Benchmark for Ba3Ta6Si4O26 (P-62m)

Volume
- calculated, HSE06 hybrid DFT: 14.04 Å³/atom
- calculated, BEEF-vdW: 14.45 Å³/atom
- calculated, r2SCAN meta-GGA: 14.02 Å³/atom
- expt.: 13.91 Å³/atom (diffraction)
- expt.: 13.98 Å³/atom (diffraction)